Calculated properties

1. orthorhombic CaCdS2O8 (Amm2): vdW-DF2 (remark: doubtful: it includes the strain energy of another functional's geometry) formation energy -1.7 eV/atom
2. orthorhombic ordered Na0.5Li0.5AgCl2 (Pmm2): WC (remark: doubtful: it includes the strain energy of another functional's geometry) formation energy -1.1 eV/atom
3. β-Ga2O3 (C2/m): GGA-PBE formation energy -1.8 eV/atom; vs experimental value: formation enthalpy = -1089 kJ/mol, or -2.257 eV/atom (298.15 K)
4. rhombohedral In5Al2As5Sb2 (R3m): GGA-PBEsol formation energy -0.2 eV/atom
5. Ge4Se3Te (Cmc21), sheet, 1 layer: LAK (remark: doubtful: it includes the strain energy of another functional's geometry) formation energy 0.0 eV/atom
6. monoclinic Pb3Si3N8 (C2): PET-MAD-S 1.6 (machine-learned potential) formation energy 0.0 eV/atom
7. monoclinic Ca12N4AsP3 (Pm): rev-vdW-DF2 (remark: doubtful: it includes the strain energy of another functional's geometry) formation energy -1.2 eV/atom
8. tetragonal NaPb (P4/mmm): r2SCAN meta-GGA (remark: doubtful: it includes the strain energy of another functional's geometry) formation energy -0.2 eV/atom; vs experimental value: NaPb (I41/acd): formation enthalpy = -0.239 eV/atom (298 K)
9. monoclinic Ru5Rh2 (C2/m): PET-OMat-S (machine-learned potential) formation energy 0.1 eV/atom
10. monoclinic PdNb2S6 (C2/m), 2D sheet, 1L: vdW-DF-cx formation energy -1.0 eV/atom
11. rhombohedral In4Ga4As4Bi3Sb (R3m): LDA+SOC (remark: doubtful: it includes the strain energy of another functional's geometry) formation energy -0.1 eV/atom
12. LiAg2 (P-3m1): r2SCAN meta-GGA (remark: doubtful: it includes the strain energy of another functional's geometry) formation energy -0.1 eV/atom
13. rhombohedral ordered Na0.5Li0.5Ta0.5Nb0.5O3 (R3): r2SCAN meta-GGA formation energy -2.8 eV/atom
14. orthorhombic Fe2RhCo (Cmcm): GGA-PBE formation energy 0.0 eV/atom
15. umangite (Cu3Se2): PET-OMAD-S (machine-learned potential) formation energy -0.1 eV/atom; vs experimental value: formation enthalpy = -0.205 eV/atom (powder, 298.15 K, calorimetry)
16. MgCdSTe (R3m): r2SCAN meta-GGA (remark: doubtful: it includes the strain energy of another functional's geometry) formation energy -0.9 eV/atom
17. orthorhombic Ti4VN5 (Immm): DFT-LDA (remark: doubtful: it includes the strain energy of another functional's geometry) formation energy -2.1 eV/atom
18. monoclinic ordered W0.5Mo0.5S2 (Cm), 2D sheet, 1L: vdW-DF-cx (remark: doubtful: it includes the strain energy of another functional's geometry) formation energy -1.0 eV/atom
19. orthorhombic ordered NiGe0.5Si0.5 (Pmc2_1): r2SCAN+rVV10 formation energy -0.4 eV/atom
20. monoclinic magnesium metagermanate (C2/m): WC (remark: doubtful: it includes the strain energy of another functional's geometry) formation energy -2.2 eV/atom; vs experimental value: MgGeO3 (phase not stated): formation enthalpy = -1208.3 kJ/mol (298 K)
21. orthorhombic iron diantimonide (Pnnm): GGA-PBEsol formation energy -0.1 eV/atom; vs experimental value: formation enthalpy = -15.1 kJ/mol (298 K)
22. monoclinic ordered PtGe0.5Si0.5 (P2_1): PET-MAD-S 1.6 (machine-learned potential) (remark: doubtful) formation energy -0.4 eV/atom
23. cubic Se3S (Im-3m): r2SCAN+D4 formation energy 0.3 eV/atom
24. orthorhombic ordered In0.5Al0.5N (Pna2_1): PBE+D3 (remark: doubtful: it includes the strain energy of another functional's geometry) formation energy -0.7 eV/atom
25. HfTiSi4 (F222): PET-MAD-S 1.6 (machine-learned potential) formation energy -0.5 eV/atom
26. monoclinic LaScTa2O8 (C2): DFT-LDA formation energy -3.5 eV/atom
27. monoclinic ordered NbPtS0.5Se3.5 (Pm): MACE-MPA-0 (machine-learned potential) (remark: doubtful: it includes the strain energy of another functional's geometry) formation energy -0.5 eV/atom
28. monoclinic FeCoPtNi (P2/m): GGA-PBEsol formation energy -0.1 eV/atom
29. tetragonal Co3Pt2Cu3 (P-4m2): optB88-vdW (remark: doubtful: it includes the strain energy of another functional's geometry) formation energy 0.0 eV/atom
30. orthorhombic Mg2LaNi (Cmcm): DFT-LDA (remark: doubtful: it includes the strain energy of another functional's geometry) formation energy -0.2 eV/atom
31. rhombohedral ScSbSe2Te (R3m): DFT-LDA (remark: doubtful: it includes the strain energy of another functional's geometry) formation energy -0.8 eV/atom
32. hexagonal lutetium monosulfide (P6_3/mmc): GGA-PBEsol formation energy -1.9 eV/atom; vs experimental value: LuS (Fm-3m): formation enthalpy = -416.6 kJ/mol (powder, 298 K, Knudsen effusion mass spectrometry with Gibbs-Duhem integration)